Heusler InPd2Mn, external pressure of 2.5 GPa by r²SCAN -> density of states within about 0.2 eV of the Fermi level 0.405 states/eV per atom, mean Fermi velocity 8.575 10⁵ m/s, spin polarisation near the Fermi level -17.68 %, largest spin moment on one atom 4.283 μB; vs experiment: InPd2Mn (Fm-3m) at ambient pressure: ordered moment 4.3 μB (powder, for Mn, neutron diffraction)
In2WZr3C2 [P3m1] by r2SCAN+SOC -> density of states within about 0.2 eV of the Fermi level 0.372 states/eV per atom